DFT results

As measured, Zr2Al (phase not stated) has a band gap of 0 eV (metallic, no gap). Calculations on B82-Zr2Al [P6_3/mmc] with SCAN+rVV10 yield a theoretical bandgap of 0.00 eV.

With r²SCAN, we obtain for Al5 As4 Sb1 [I-4] a min. optical phonon freq. at Γ (imag. as negative) of 105.9 cm⁻¹, a direction-averaged lattice contribution to the thermal conductivity at 300 K of 50.05 W m-1 K-1, a lattice thermal conductivity perpendicular to the c axis at 300 K of 49.74 W m-1 K-1, a c-axis lattice thermal conductivity at 300 K of 50.68 W m-1 K-1 and a lattice thermal conductivity (κ_xx + κ_yy + κ_zz)/3 at 300 K with one isotope per element of 50.76 W m-1 K-1.

With r2SCAN+SOC, we obtain for Au2AgCuIn2 [P-4m2] a volume per atom of 20.9 Å³/atom.

Calculations on AlB2-type ScB2 [P6/mmm] (-1.5% uniaxial strain along [0001]) with rVV10 yield a min. optical phonon freq. at Γ (imag. as negative) of 422.5 cm⁻¹.

Calculations on Cd3Zn2Te5 [I-4m2] with PET-MAD-S 1.6 (machine-learned potential) yield a G_VRH of 17.03 GPa, a modulus of elasticity (Hill average) of 44.91 GPa, a C11 of 67.64 GPa, a C12 of 20.65 GPa, a C13 of 34.39 GPa and a C33 of 57.82 GPa.

With PET-OMat-S (machine-learned potential), we obtain for Mo1 Ni1 Ru1 W1 [Pmmm] (remark: without LO-TO splitting) a highest phonon wavenumber at q = 0 (without LO–TO splitting) of 228 cm⁻¹.

Calculations on Cr2 Ir1 [Cmcm] with r²SCAN yield a volume per atom of 12.5 Å³/atom.

Calculations on Al2 Ga1 In1 Sb4 [I-4] with PBE0 yield a theoretical bandgap of 1.82 eV.

Calculations on BeSO4 [I-4] with GGA-PBEsol yield a min. optical phonon freq. at Γ (imag. as negative) of 170.5 cm⁻¹, a direction-averaged lattice contribution to the thermal conductivity at 300 K of 14.52 W m-1 K-1, a lattice thermal conductivity perpendicular to the c axis at 300 K of 15.43 W m-1 K-1, a c-axis lattice thermal conductivity at 300 K of 12.69 W m-1 K-1 and a lattice thermal conductivity (κ_xx + κ_yy + κ_zz)/3 at 300 K with one isotope per element of 14.55 W m-1 K-1.

With GGA-PBEsol, we obtain for Cd1 Mg1 S3 Zn1 [P6_3mc] a heat of formation of -0.94 eV atom⁻¹.

Calculations on Hf1 Pt2 S3 Se3 [Cm] with r2SCAN+D3(BJ)-ATM+SOC yield an electron effective mass m* of 0.49 m_0.

Calculations on Co1 Cu8 [I4/mmm] with vdW-DF-cx yield a magnetic moment per atom of 0.13 Bohr magnetons per atom.

With r²SCAN, we obtain for ScZnAlO4 [R3m] (-2.4% uniaxial strain along [0001]) a mean transverse strain ε_trans of 0.787 %.

With r²SCAN, we obtain for Al1 B1 Y1 [Cmcm] a heat of formation of -0.31 eV atom⁻¹.

As measured, C1 N4 Si2 (Aea2) has a = 5.44, b = 13.58, c = 4.81 Å (powder, diffraction, on the paper's own axes). Calculations on C1 N4 Si2 [Aea2] with r²SCAN yield a cell parameter a of 5.468 Å, a lattice constant b of 13.93 Å, a cell parameter along the c axis of 4.850 Å, a D_calc of 2.234 g/cm3, an average nearest-neighbour interatomic distance of 1.490 Å and a shortest center-to-vertex distance in the Si coordination polyhedron of 1.690 Å.

With GGA-PBEsol, we obtain for Cd2 Hg1 Mg1 Se4 [Pmm2] a heat of formation of -0.63 eV atom⁻¹.

Calculations on Ru1 Zn3 [Pmmm] with optB86b-vdW yield a theoretical bandgap of 0.00 eV.

With HSE06, we obtain for WGeSi [P-62m] a heat of formation of 0.41 eV atom⁻¹.

Calculations on Al2 Ge1 S1 Se3 Sn1 [Cm] with GGA-PBEsol yield an electronic DOS in a window of about ±0.4 eV centered on the Fermi energy of 0.269 states/eV per atom and a highest zone-center phonon frequency of the computed cell of 443.3 cm⁻¹.

Calculations on Al2 S4 Sr1 [I422] (+0.8% biaxial strain parallel to (110)) with PET-OMat-S (machine-learned potential) yield a min. optical phonon freq. at Γ (imag. as negative) of 58.05 cm⁻¹.

With SCAN+rVV10, we obtain for Li1 S8 [P-1] (under 6 GPa pressure) an electronic DOS in a window of about ±0.2 eV centered on the Fermi energy of 0.218 states/eV per atom.

With MGGAC, we obtain for In1 O8 W2 Y1 [P-3m1] (remark: doubtful) an electron effective mass m* of 1.27 m_0.

Calculations on SnSeTe [P-3m1] (-3% biaxial strain in the (0001) plane) with rVV10 (remark: without LO-TO splitting) yield a highest phonon wavenumber at q = 0 (without LO–TO splitting) of 183 cm⁻¹.

In the lab, Cu2GaAlTe4 (alloy, I-42d) shows a band gap of 1.42 eV (nanostructure). Calculations on Cu2GaAlTe4 [I-42m] with GGA-PBEsol yield a theoretical smallest direct gap of 0.269 eV.

As measured, Mg2 O4 Ti1 (Fd-3m) has a formation enthalpy of -2163.3 kJ/mol (298 K). Calculations on Mg2 O4 Ti1 [C2/m] with r²SCAN yield a heat of formation of -3.10 eV atom⁻¹.

With HSE06, we obtain for Ta2WMo [P4/mmm] a theoretical bandgap of 0.00 eV.

With r2SCAN+rVV10, we obtain for Ga2 Rh1 Zn3 [Immm] a heat of formation of -0.18 eV atom⁻¹.

With GGA-PBEsol, we obtain for Ba1 Br1 Lu1 O6 [P312] (under 9 GPa pressure) (remark: without LO-TO splitting) a highest phonon wavenumber at q = 0 (without LO–TO splitting) of 664 cm⁻¹.

With PET-OMAD-S (machine-learned potential), we obtain for As1 Cd1 Ge1 P1 [R3m] a min. optical phonon freq. at Γ (imag. as negative) of 55.28 cm⁻¹.

Calculations on Ca3ZnO4 [I4/mmm] with vdW-DF yield a heat of formation of -2.82 eV atom⁻¹.

Calculations on MoW2Rh5 [Amm2] with r²SCAN yield a volume per atom of 14.3 Å³/atom.

Calculations on Ba2 Co1 Sn1 [R3m] with GGA-PBEsol yield an electronic DOS in a window of about ±0.2 eV centered on the Fermi energy of 1.104 states/eV per atom, an average electron speed at the Fermi level of 1.884 10⁵ m/s, a spin polarisation in the vicinity of the Fermi level of -22.23 %, a G_VRH of 4.36 GPa, a modulus of elasticity (Hill average) of 11.95 GPa and a C11 of 37.93 GPa.